When unstrained LaMn2Si2 (I4/mmm) is measured, the ordered moment is 2.4 μB (for Mn, 2 K, neutron diffraction). Within GGA-PBEsol, LaMn2Si2 in I4/mmm (under biaxial strain of +3% in the (001) plane, other dimensions fixed) is found to have a density of states within about 0.2 eV of the Fermi energy of 0.630 states/eV per atom, a degree of spin polarisation around EF of -20.90 %, a largest single-site spin moment (m_max) of 1.846 μ_B and a mean in-plane stress σ∥ (positive = tensile) of 7.838 GPa.
Within WC, NaCu3O2 in R-3m is found to have a computed direct gap Eg,dir of 1.199 eV.
Within HSE06@PBE, ordered Si0.5Ge0.5O2 in Cmmm (under uniaxial strain of +3% in the [001] direction, other dimensions fixed) is found to have a computed bandgap of 4.04 eV.
As measured, unstrained In0.5Ga0.5P (alloy, F-43m) has a highest zone-centre phonon of 372 cm⁻¹ (infrared transmission). Within PET-OMat-S (machine-learned potential), CuAu-ordered In0.5Ga0.5P in P-4m2 (-0.75% [110] uniaxial strain) (remark: without LO-TO splitting) is found to have a highest Γ-point phonon frequency of 326 cm⁻¹.
Within GW (G₀W₀@PBE), B2NP in P3m1 (ε_biax = +1% in the (11-20) plane) is found to have a computed direct gap Eg,dir of 1.727 eV.
Within GGA-PBE, Cs3CoBr5 in I4/mcm (+1% biaxial strain in the (001) plane) is found to have a strain along the (001) plane normal of -1.013 %.
Within PBE+U, Pb3SnTi2O9 in P4mm is found to have an electron effective mass of 0.50 m_0.
As measured, unstrained TiC (Fm-3m) has a volume of 10.13 Å³/atom (diffraction). rocksalt TiC (-1% [001] uniaxial strain) was studied in MEAM (force field), where its V/N equals 10.7 Å³/atom.
Within GGA-PBE, InGa2Al3N6 in Cm (ε_biax = -2.4% in the (010) plane) is found to have a V/N of 11.5 Å³/atom.
Within PW91, HfTi4Se10 in P-3m1 (+2.4% biaxial strain in the (0001) plane, other dimensions held) is found to have a density of states within about 0.4 eV of the Fermi energy of 0.291 states/eV per atom.
LiSbSe2 in I41/amd was studied in r2SCAN meta-GGA, where its V/N equals 22.9 Å³/atom.
GeC2O6 in C2 was studied in r2SCAN meta-GGA, where its electron effective mass equals 0.76 m_0.
Within r2SCAN0, ordered WS1.5Se0.5 in P-3m1 (ordering with P-3m1 symmetry, 5% of pairs unlike) (remark: doubtful: it includes the strain energy of another functional's geometry) is found to have a total energy with respect to the P3m1-ordered phase of 0.607 meV per atom.
Within r2SCAN meta-GGA, calcite-type GaBO3 (ε_biax = +1.2% in the (0001) plane) is found to have a strain along the (0001) plane normal of -0.931 %.
CsGeI2Br in P4/mmm was studied in MACE-MPA-0 (machine-learned potential), where its V/N equals 41.2 Å³/atom.
MgTiO3 in P4mm was studied in MACE-MPA-0+D3(BJ) (machine-learned potential), where its lowest Γ-point phonon frequency excluding acoustic modes (imaginary reported as negative) equals 109.7 cm⁻¹.
Within PET-OMat-S (machine-learned potential), a 2D sheet of ordered WSe1.75S0.25 is found to have a formation energy per atom of -0.59 eV atom⁻¹.
stannite Ag2ZnSiS4 was studied in SevenNet-0 (machine-learned potential), where its formation energy per atom equals -0.47 eV atom⁻¹.
Within DFT-LDA, FeSb in P63/mmc (remark: doubtful: the average over energy may be far from the value at the Fermi level itself, and can even change the other way) is found to have a density of states within about 0.4 eV of the Fermi energy of 1.289 states/eV per atom.
Within PBE+D3(BJ), HfSSe in P2/m is found to have a V/N of 22.9 Å³/atom.
Within GGA-PBE, Na2TiMoO6 in Pmm2 is found to have a formation energy per atom of -2.29 eV atom⁻¹.
alpha-quartz SiO2 in P3221 was studied in non-SCC DFTB (tight binding), where its energy relative to the I-4m2 phase equals -9.84 meV per atom.
IrMoO5 in Amm2 (-1.2% biaxial strain in the (001) plane) was studied in r2SCAN meta-GGA, where its longest center-to-vertex distance in the Ir coordination polyhedron equals 2.056 Å and its strain along the (001) plane normal equals 0.525 %.
Within PBE+D3(BJ), SnSeTe in P3m1 (in the unit cell of ZrSeTe) is found to have a density of states within about 0.2 eV of the Fermi energy of 0.435 states/eV per atom, an average band velocity magnitude at EF of 6.141 10⁵ m/s, a shear modulus (VRH average) of 14.51 GPa, a Young's modulus (Voigt–Reuss–Hill average) of 38.91 GPa, a c11 of 75.23 GPa and a c12 of 33.93 GPa.
Within r2SCAN meta-GGA, HfSiC2 in P63mc is found to have a formation energy per atom of -0.17 eV atom⁻¹.
As measured, SiC (R3m) has a volume of 10.34 Å³/atom (27-layer polytype, diffraction). 27R-SiC in R3m was studied in GFN1-xTB (tight binding), where its V/N equals 11.3 Å³/atom.
Within revPBE, alpha-Zr in P63/mmc (+1% [0001] uniaxial strain) is found to have a density of states within about 0.2 eV of the Fermi energy of 1.038 states/eV per atom and an average band velocity magnitude at EF of 2.857 10⁵ m/s.
β-Nb2N (ε_biax = +2.4% in the (0001) plane) was studied in PET-OMAD-S (machine-learned potential), where its V/N equals 13.5 Å³/atom.
NaFeSe2 in C2221 was studied in mBJ, where its computed bandgap equals 0.92 eV.
Within PET-OMAD-S (machine-learned potential), ordered Sn1.5Ge1.5N4 in R-3m is found to have a c44 of 118.0 GPa, a ν_VRH of 0.227, a HV (empirical estimate) of 19.99 GPa, a longitudinal wave velocity of the polycrystalline aggregate of 7.290 km/s, a speed of sound (shear waves, polycrystal) of 4.334 km/s and a Debye temperature ΘD from the average sound velocity of 632.1 K.
CoPd2Ni in P4/mmm was studied in BLYP, where its density of states within about 0.2 eV of the Fermi energy equals 1.580 states/eV per atom, its degree of spin polarisation around EF equals -82.94 % and its largest single-site spin moment (m_max) equals 1.949 μ_B.
CuFeCl4 in Cmmm was studied in GGA-PBE, where its magnetic moment equals 0.75 μB per atom.